FeTiF<sub>6</sub> in #148; r²SCAN+rVV10; theoretical minimum vertical gap between the valence and conduction bands 0.27 eV
AgVP<sub>2</sub>Se<sub>6</sub> in #1; r²SCAN+rVV10; maximum local moment m<sub>max</sub> 1.84 μB; spontaneous magnetization 0.10 T; energy gain of the FM state over the most stable alternative spin configuration 4 meV per magnetic atom [expt.: AgVP2Se6 (C2): saturation moment per atom 0.15 μB (isothermal magnetization)]
RbCr<sub>2</sub>F<sub>6</sub> in #62; r²SCAN+U; theoretical minimum vertical gap between the valence and conduction bands 0.70 eV
Li3AgO2 in Ibam; r²SCAN; magnetic moment per atom 0.00 μ_B/atom
BaMnO<sub>4</sub> in #141; r²SCAN; mean atomic volume 17.5 Å^3/atom [expt.: BaMnO4 (Pnma): volume 15.10 Å³/atom (diffraction)]
TlBiF<sub>4</sub> in #2; r²SCAN; ΔH<sub>f</sub> -2.38 eV atom⁻¹
Ce<sub>2</sub>Mn<sub>2</sub>Co<sub>15</sub> in #166; r²SCAN; mean atomic volume 13.0 Å^3/atom
YCo3Cu2 in P6/mmm; r²SCAN; theoretical energy gap 0.00 eV